Computed values

With PBEsol+DMFT, we obtain for monoclinic Cl6CrMn2 (space group C2/m, no. 12) a largest lasting moment of a d shell in the paramagnet of 4.868 μB and a largest instantaneous moment of a d shell of 4.881 μB. Calculations on trigonal Ba3CaRu2Se9 (space group P-3m1, no. 164) with DFT-LDA (remark: doubtful: it includes the strain energy of another functional's geometry) yield a formation energy of -0.93 eV/atom. With r2SCAN meta-GGA, we obtain for CsTaBr3 (space group P63/mmc) (remark: doubtful: the k-mesh, or the interpolation on it, may be too coarse) a density of states within about 0.2 eV of the Fermi level of 0.295 states/eV per atom. Calculations on orthorhombic GeN4SiZr (space group Imma, no. 74) (+1% equibiaxial strain in (001)) with r2SCAN meta-GGA yield a hole mass (harmonic mean over directions) of 0.741 m_e, an energy relative to the unstrained cell of 2.660 meV/atom and a mean in-plane stress, positive in tension of 4.087 GPa. Calculations on Mg2Ti2Ir2InAl (space group P-4m2) with LAK (remark: doubtful) yield an electron effective mass of 2.28 m_e. Calculations on hexagonal C3CrTiW (space group P-6m2, no. 187) (ordered P-6m2 structure with 0% unlike-atom pairs) with DFT (PBEsol) yield a magnetic moment of 0.02 μB/atom. With DFT (PBEsol), we obtain for orthorhombic Fe5NiPdPt (space group Amm2, no. 38) (+0.5% equibiaxial strain in (001)) a density of states within about 0.2 eV of the Fermi level of 0.894 states/eV per atom, a spin polarisation near the Fermi level of -49.02 %, a largest spin moment on one atom of 2.676 μB, an energy relative to the unstrained cell of 0.280 meV/atom and a mean in-plane stress, positive in tension of 0.860 GPa. With r²SCAN+SOC, we obtain for Nb3GaN (space group Cmcm) a volume of 14.5 Å³/atom. Calculations on In2Al3PAs4 (space group Imm2) (+3% biaxial strain in the (001) plane) with WC yield an energy relative to the unstrained cell of 12.37 meV/atom and a mean in-plane stress, positive in tension of 2.586 GPa. With DFT-LDA, we obtain for tetragonal AlRh2W (space group P4/mmm, no. 123) (remark: without LO-TO splitting) a highest zone-center phonon of 352 cm-1. Calculations on CsCl-type MnPd (-2.4% equibiaxial strain in (001)) with PET-OMat-S (machine-learned potential) (remark: not the ground state) yield a volume of 15.2 Å³/atom. Measurements on unstrained MnPd (Pm-3m) find a volume of 15.63 Å³/atom (diffraction). Calculations on tetragonal Al10Co2NbTaTi2 (space group I4/mmm, no. 139) with r2SCAN meta-GGA yield a volume of 14.9 Å³/atom. Calculations on CaNi2Sb2 (space group C2/m) with r²SCAN-L yield a density of states within about 0.2 eV of the Fermi level of 0.490 states/eV per atom. With MACE-MPA-0 (machine-learned potential), we obtain for monoclinic C4Cr2HfTa (space group P2/m, no. 10) (remark: not the ground state; without LO-TO splitting) a highest zone-center phonon of 645 cm-1. Calculations on triclinic C8H21NO4Se (space group P-1, no. 2) with r²SCAN+D3(BJ) (remark: doubtful) yield a hole mass (harmonic mean over directions) of 3.360 m_e. Calculations on orthorhombic LaO4Y2 (space group Cmcm, no. 63) (-1.5% equibiaxial strain in (001)) with MACE-MPA-0 (machine-learned potential) yield a volume of 14.9 Å³/atom. Calculations on hexagonal ReSeTe (space group P63mc, no. 186) with rev-vdW-DF2 (remark: doubtful: it relaxed to a cell whose proportions differ from the given one's by over 8%) yield a volume of 22.3 Å³/atom. Calculations on monoclinic Lu2N4NbO2Ta (space group Pm, no. 6) with B3LYP yield a calculated smallest direct gap of 4.005 eV. Calculations on triclinic C6H11NSe5 (space group P1, no. 1) (at 8 GPa) with rVV10 yield a hole mass (harmonic mean over directions) of 1.137 m_e. Calculations on cubic CoCr3 (space group Pm-3n, no. 223) ([001] axis strained by +1.6%, remaining dimensions unchanged) with r2SCAN meta-GGA (remark: doubtful) yield an orbital moment of the most magnetic element of 0.064 μB, an energy relative to the unstrained cell of 4.387 meV/atom and a uniaxial stress, positive in tension of 7.689 GPa. With PET-OMat-S (machine-learned potential), we obtain for orthorhombic AgLi2Sr (space group Cmcm, no. 63) a bulk modulus of 21 GPa. With r²SCAN+D3(BJ), we obtain for trigonal HfSnTaTe6 (space group P3m1, no. 156) a volume of 30.2 Å³/atom. Calculations on hexagonal Ge3Ni7Si (space group P-6m2, no. 187) with SevenNet-l3i5 (machine-learned potential) yield a formation energy of -0.37 eV/atom. Calculations on orthorhombic Ge3NbO8 (space group Cmmm, no. 65) with HSE06 hybrid DFT (remark: doubtful: it includes the strain energy of another functional's geometry) yield a formation energy of -1.35 eV/atom.